WMoO4 [P-6m2] / HSE06@PBE / calculated smallest direct gap: 2.066 eV
GaScO3 [R-3], +1.5% uniaxial strain along [11-20] / B3LYP / calculated smallest direct gap: 6.529 eV
Ge1 O8 Sn7 [Cm, No. 8] / HSE06@PBE / calculated smallest direct gap: 2.423 eV
MgCdSe2 [R3m] / HSE06 hybrid DFT / calculated smallest direct gap: 2.075 eV
Mo2 S3 Se1, ultrathin sheet, uniaxially strained by +1.6% along a shortest lattice vector, transverse dimensions unchanged / DFT (PBEsol) / calculated smallest direct gap: 1.632 eV
Al2 O6 Sc1 Y1 [P-3m1, No. 164] / HSEsol / calculated smallest direct gap: 5.893 eV
Al2 Ga1 O6 Sc1 [R3, No. 146] / SCAN / calculated smallest direct gap: 5.194 eV
Ca1 O6 Sr1 Ti2 [Pmm2, No. 25], biaxial ε∥ = -1%, (001) plane / r2SCAN meta-GGA / calculated smallest direct gap: 2.849 eV
N2 Nb1 Ta1 [Imm2, No. 44] / DFT (PBE) / calculated smallest direct gap: 0.652 eV
wurtzite MgO / HSE06@PBE / calculated smallest direct gap: 5.066 eV; vs experiment: MgO (rock-salt, Fm-3m): band gap 7.8 eV (approximate)
Hf1 O2 [Pca21, No. 29] / DFT (PBE) / calculated smallest direct gap: 4.579 eV; vs experiment: Hf1 O2 (monoclinic, P21/c): smallest direct gap 5.61 eV (powder, 300 K, diffuse reflectance)
Si3 Sn1 [P-4m2, No. 115], uniaxial [110] strain of +1.5% / GW (G0W0 from PBE) / calculated smallest direct gap: 0.801 eV
Ge1 N4 O1 Se1 Si3 [P1, No. 1], +1.5% (100) biaxial strain, out-of-plane dimension fixed / DFT (PBE) / calculated smallest direct gap: 3.622 eV
2H-SnS2 [P-3m1, No. 164] / r2SCAN meta-GGA / calculated smallest direct gap: 2.148 eV; vs experiment: smallest direct gap 2.88 eV (optical measurement)
Cd8 Se3 Te5 [Pm, No. 6], uniaxial [010] strain of -2.4% / r2SCAN meta-GGA / calculated smallest direct gap: 0.633 eV
Al2 Ga1 In1 O6 [Cm, No. 8] / DFT (PBEsol) / calculated smallest direct gap: 2.562 eV